Computed values

cubic monostrontium ruthenate in Pm-3m, no. 221 by r2SCAN-L -> electronic density of states near the Fermi level (within about 0.4 eV) 0.359 states/eV per atom, spin polarization P close to the Fermi level -32.79 %, largest atomic spin magnetic moment 1.394 Bohr magnetons [experimental value: SrRuO3 (Pnma): ordered moment 1.4 μB (for Ru, neutron powder diffraction)]
Sr2Cu4GaSn3 in P-4m2, no. 115 by HISS -> electronic density of states near the Fermi level (within about 0.4 eV) 0.352 states/eV per atom
LaPd2GeSb in Cmme, no. 67, silicon at the germanium position (Si(Ge)), on 1 of 6 sublattice sites by vdW-DF-C09 -> electronic density of states near the Fermi level (within about 0.4 eV) 0.439 states/eV per atom
tricobalt tetraselenide (Co3Se4) in I4_1/amd, no. 141 by vdW-DF3-opt1 -> electronic density of states near the Fermi level (within about 0.4 eV) 0.722 states/eV per atom
TiTa2NbC4 in P4/mmm, no. 123, neutral niobium on the titanium site (Nb(Ti)), calculated in a cell of 32 atoms by HSE06 -> electronic density of states near the Fermi level (within about 0.4 eV) 0.268 states/eV per atom
In2AlAs3 in P-3m1, no. 164, neutral vacant arsenic site (Va(As)) (next to 6 In), calculated in a cell of 24 atoms by LDA (remark: doubtful) -> electronic density of states near the Fermi level (within about 0.4 eV) 0.374 states/eV per atom
disilicon carbide (Si2C) in I-4m2, no. 119 by r2SCAN+rVV10 -> electronic density of states near the Fermi level (within about 0.4 eV) 0.123 states/eV per atom
Ba3LaO4 in P-1, no. 2, chlorine at the oxygen position (Cl(O)) (next to 4 Ba and 2 La), on 1 of 16 sublattice sites by HSE06 -> electronic density of states near the Fermi level (within about 0.4 eV) 0.238 states/eV per atom
Y2Sc2O in P4/mmm, neutral Sc vacancy (12-fold site), 30-atom cell by r²SCAN -> electronic density of states near the Fermi level (within about 0.4 eV) 1.090 states/eV per atom
A15 V3Pd in Pm-3n, Ru substituting for Pd, 1 in 8 by WC -> electronic density of states near the Fermi level (within about 0.4 eV) 1.267 states/eV per atom
Y2FeC2 in C2/m, no. 12, neutral vacant carbon site (Va(C)) (next to 2 Fe), calculated in a cell of 30 atoms by r²SCAN (remark: doubtful) -> electronic density of states near the Fermi level (within about 0.4 eV) 0.498 states/eV per atom, spin polarization P close to the Fermi level -20.83 %, total magnetization of the cell 10.94 Bohr magnetons
phi-AgIn2 by r2SCAN+SOC (remark: doubtful) -> electronic density of states near the Fermi level (within about 0.4 eV) 0.344 states/eV per atom